Simulation summary

1. Nb2IrCo5 [Amm2]: PET-OMat-S (machine-learned potential) (remark: without LO-TO splitting) highest-frequency Γ mode without LO–TO splitting 261 cm^-1
2. LiTiIrSn [F-43m]: DFT (PBEsol) static dielectric constant 31.8
3. Cs2SeF2Cl4 [I4/mmm], +2.25% uniaxial strain along [110], other dimensions held: SG4 average electronic part of the relative permittivity 2.896, n∞ (orientational average) 1.702
4. rock-salt zirconium mononitride, -2.4% uniaxial strain along [001]: DFT (PBEsol) cell volume per atom 11.6 Å3/atom [observed: unstrained ZrN (Fm-3m): volume 11.99 Å³/atom (diffraction)]
5. BaSr2CaTe4 [P2/m], -0.5% biaxial strain in the (100) plane: hybrid DFT (HSE06) calculated direct gap Eg,dir 2.349 eV
6. Sn2S3Te [P-3m1], -0.5% biaxial strain in the (0001) plane: r2SCAN+D3(BJ) calculated direct gap Eg,dir 0.811 eV
7. Fr2MnI4Cl2 [I4/mmm]: DFT (PBEsol) cell volume per atom 37.5 Å3/atom
8. Ir2NiSi6 [P-3m1]: rSCAN E_form -0.46 eV atom⁻¹
9. HfZrMn2Fe2P4 [C222]: MACE-MPA-0 (machine-learned potential) polycrystalline shear modulus in the Voigt-Reuss-Hill approximation 82.47 GPa, VRH-averaged elastic modulus E 212.7 GPa, highest Γ-point phonon frequency of the simulation cell 375.4 cm^-1, alloy formation enthalpy from the I-4m2 parent compounds ZrMnFeP2 and HfMnFeP2 1.042 meV atom⁻¹, Voigt-Reuss-Hill Poisson ratio ν_VRH 0.290, polycrystalline longitudinal sound velocity 5.903 km s⁻¹
10. MgMnCu4Si2S8 [Pm]: PET-OMat-S (machine-learned potential) vt (polycrystal) 2.860 km s⁻¹, Debye temperature (elastic) 359.2 K
11. TaPt [P4/nmm], +3% biaxial strain in the (100) plane, other dimensions held: PET-OMat-S (machine-learned potential) lowest Γ-point phonon frequency excluding acoustic modes (imaginary reported as negative) 85.45 cm^-1
12. Sr4B2O6BrCl [P3m1]: DFT (r2SCAN) mh* (harmonic average over directions) 1.475 m_e